Within AM05, SiSn [Imm2] is found to have a V/N of 27.3 Å³ per atom.

beta-trigermanium tetranitride [P6₃/m] (initialized in the P63/m phase) was studied in HSE06@PBE, where its calculated minimum vertical band gap equals 3.307 eV.

Within PBE+D3(BJ), PtSSe [C2/m] (-0.8% biaxial strain in the (001) plane) is found to have a strain energy of 1.550 meV per atom and an avg. in-plane stress (+ = tension) of -1.631 GPa.

Pb₂NiB₂O₆ [P2₁/c] was studied in PBE+U, where its E_f equals -2.06 eV per atom.

1T-platinum(IV) selenide was studied in PBE+D3(BJ), where its V/N equals 19.8 Å³ per atom. Measurements on it find a volume of 20.18 Å³/atom (diffraction).

Within HSE06 hybrid DFT, Sc₂GeSb₂Se₇ [P3̄m1] is found to have a calculated bandgap of 0.71 eV.

Within PBE+U, Eu₃GaAl₂Si₃ [P6₃/mmc] is found to have a V/N of 23.7 Å³ per atom.

Within HSE06 hybrid DFT, Lu4C2TeSe [R3m] (on the lattice of In4C2TeSe) is found to have a calculated minimum vertical band gap of 0.630 eV.

MnFeNi [P3m1] (+3.6% shear strain between [0001] and [1-100]) was studied in MEAM (force field), where its strain energy equals 2.226 meV per atom and its shear stress τ equals 1.750 GPa.

Within mBJ, ordered Ba₀.₅Sr₀.₅ZrO₃ [Cmcm] (+0.8% (001) biaxial strain) (remark: doubtful) is found to have a harmonic mean of the directional hole effective masses of 4.180 m_e.

bcc vanadium metal was studied in DFT-LDA, where its density of states within about 0.2 eV of the Fermi energy equals 1.653 states/eV per atom, its ⟨v_F⟩ equals 4.256 10⁵ m/s, its polycrystalline shear modulus in the Voigt-Reuss-Hill approximation equals 25.59 GPa, its VRH Young's modulus equals 73.75 GPa, its stiffness matrix element C11 equals 316.8 GPa and its stiffness matrix element C12 equals 153.9 GPa. When it is measured, the shear modulus is 47.1 GPa, the Young's modulus is 125 GPa, the C11 is 228 GPa (single crystal) and the C12 is 119 GPa (cubic, single crystal, 293 K).

Within rev-vdW-DF2, MoBiI [P-6m2] is found to have a density of states within about 0.2 eV of the Fermi energy of 1.187 states/eV per atom.

Within GGA-PBEsol, BaAl₂ZrO₆ [P4/mmm] (at a pressure of 5 GPa) is found to have a cell parameter a of 3.716 Å, a lattice parameter c of 7.396 Å, a theoretical density of 6.153 g/cm^3, an avg. NN distance r_NN of 1.984 Å, a minimum distance from O to its nearest neighbors of 1.798 Å and a maximum first-shell O–neighbour separation r_max of 1.900 Å.

Within r2SCAN meta-GGA, Ba₄VOs₂O₁₂ [R3̄m] is found to have a magnetic moment per atom of 0.26 μ_B/atom.

VTaSe4 [P-6m2] (-3% biaxial strain in the (0001) plane) was studied in PBE+D3(BJ), where its cell parameter a equals 3.266 Å, its lattice parameter c equals 12.62 Å, its theoretical density equals 7.799 g/cm^3, its avg. NN distance r_NN equals 2.520 Å, its minimum distance from V to its nearest neighbors equals 2.474 Å and its maximum first-shell V–neighbour separation r_max equals 2.474 Å.

Within GFN1-xTB (tight binding), rock-salt lead monoselenide [Fm3̄m] is found to have a B_0 of 97 GPa. Experimentally, it has a bulk modulus of 54.1 GPa (298 K).

Within r2SCAN meta-GGA, W6RhPt [P4/mmm] (+1% biaxial strain in the (001) plane) is found to have a V/N of 15.6 Å³ per atom.

fluorite TiO2 [Fm-3m] was studied in GGA-PBEsol, where its total energy with respect to the P21/c structure equals 229.2 meV per atom.

Within r2SCAN meta-GGA, Au₂CuInSn₄ [P2/m] (+2.25% axial strain in the [100] direction) is found to have a V/N of 23.7 Å³ per atom.

Within GGA-PBE, Mg₇MnAs₄ [P4̄2m] (at a pressure of 1 GPa) is found to have a density of states within about 0.4 eV of the Fermi energy of 0.496 states/eV per atom, a spin polarization ratio near the Fermi energy of -28.35 % and a maximum site-projected spin moment of 3.299 Bohr magnetons.

KBaTiNbO₆ [F4̄3m] was studied in r2SCAN meta-GGA, where its m_e* equals 0.52 m_e.

Ta₂S₅ [Pmmn] was studied in GGA-PBE (remark: doubtful: it relaxed to a cell whose proportions differ from the given one's by over 8%), where its E_f equals -0.78 eV per atom.

cubic SrSnO3 [Pm-3m] was studied in GGA-PBEsol, where its theoretical density equals 6.306 g/cm^3, its avg. NN distance r_NN equals 2.199 Å, its cell parameter a equals 4.061 Å and its mean distance between the tin site and the 6 closest atoms equals 2.031 Å. As measured, SrSnO3 (perovskite, Pnma) has a density of 6.434 g/cm³ (from unit-cell volume).

Within revPBE+D3(BJ), ordered CsO₃I₀.₅Br₀.₅ [Cm] (-3% (001) biaxial strain) is found to have a calculated minimum vertical band gap of 2.449 eV.

In3AuSn [Cm] (+1.2% biaxial strain in the (001) plane) was studied in PET-MAD-S 1.6 (machine-learned potential), where its V/N equals 24.8 Å³ per atom.

Within GGA-PBE, NbWHf₂O₈ [Cm] (lattice fixed to that of NbWTi₂O₈) is found to have a calculated bandgap of 0.00 eV.

Within DFT-LDA, ordered Mg₀.₅Cd₀.₅SnO₃ [R3] (at a pressure of 10 GPa) (remark: doubtful) is found to have a harmonic mean of the directional hole effective masses of 1.970 m_e.

Within PET-OMat-S (machine-learned potential), Ru₃Rh [Pmm2] is found to have a V/N of 13.8 Å³ per atom.

Within DFT-LDA, ordered WGe₀.₅Si₁.₅ [Aem2] is found to have a V/N of 13.5 Å³ per atom.

Within PBE+D3(BJ), 2H-SnS2 [P-3m1] (+2% uniaxial strain along [1-100], other dimensions held) is found to have a min. optical phonon freq. at Γ (imag. as negative) of 189.8 cm-1.

Within DFT-LDA, CaCdZn₆S₈ [P4̄2m] is found to have a V/N of 20.6 Å³ per atom.

Within GGA-PBE, a 2D form of germanium(II) sulfide (GeS) (lattice fixed to that of GeSe) is found to have a VBM depth below vacuum of 5.25 eV.